DFT results

At the r2SCAN+rVV10 level, Rb2U3O8(TeO3)2 [P-1] shows a volume of 17.4 Å³ per atom. Measurements on it find a volume of 17.52 Å³/atom (diffraction). According to r²SCAN, the (331) surface of cubic AlRu2Sc [Fm-3m, No. 225] has a surface energy of 2.15 J/m². At the rev-vdW-DF2 level, α-scandium shows a volume of 23.9 Å³ per atom. In the lab, Sc (P63/mmc) shows a volume of 24.97 Å³/atom (diffraction). According to r2SCAN+rVV10, tetragonal Ga5CuSe4S4 [P-42m, No. 111] has a density of 4.63 g/cm³, an energy above competing phases of 19 meV/atom and a cohesive energy of 3.73 eV/atom. At the r2SCAN+rVV10 level, Sr2SnBi2 [Immm] shows a volume of 34.3 Å³ per atom. According to r2SCAN+rVV10, BaMg2In2 [I4/mmm] has a net magnetic moment of 0.00 μB per atom. At the r2SCAN+rVV10 level, Tl2ZnSnS4 [I-42m] shows a net magnetic moment of 0.00 μB per atom. According to Boltzmann equation in r2SCAN, Li3Zn2SbO6 [C2/m] has a mean width of the phonons, as a share of their frequency, at 300 K by the Boltzmann equation in r2SCAN of 11.56 %. According to r²SCAN, orthorhombic VMg2N3 [Cmc21, No. 36] has a formation energy of -1.17 eV per atom. At the r²SCAN level, Zr2TiO6 [P42/mnm] shows a density of 5.02 g/cm³, an energy above competing phases of 66 meV/atom and a cohesive energy of 7.20 eV/atom. At the HSE level, Ba3ZnO4 [R-3c] (remark: without LO-TO splitting) shows a highest zone-center phonon frequency of 582 cm⁻¹. According to r2SCAN+rVV10, harmonic, rhombohedral Pt3Te8 [R-3, No. 148] has a lowest phonon among the waves that double the cell (negative if imaginary) by r2SCAN of 37 cm⁻¹, a highest phonon at Γ without the LO shift by r2SCAN of 164 cm⁻¹, a lowest optical phonon at Γ (negative if imaginary) by r2SCAN of 52 cm⁻¹, a mean phonon frequency by r2SCAN of 105 cm⁻¹, a zero-point energy by r2SCAN of 19.5 meV per atom and a ratio of the lowest phonon gap's upper edge to its lower (1 if there is no gap) by r2SCAN of 1.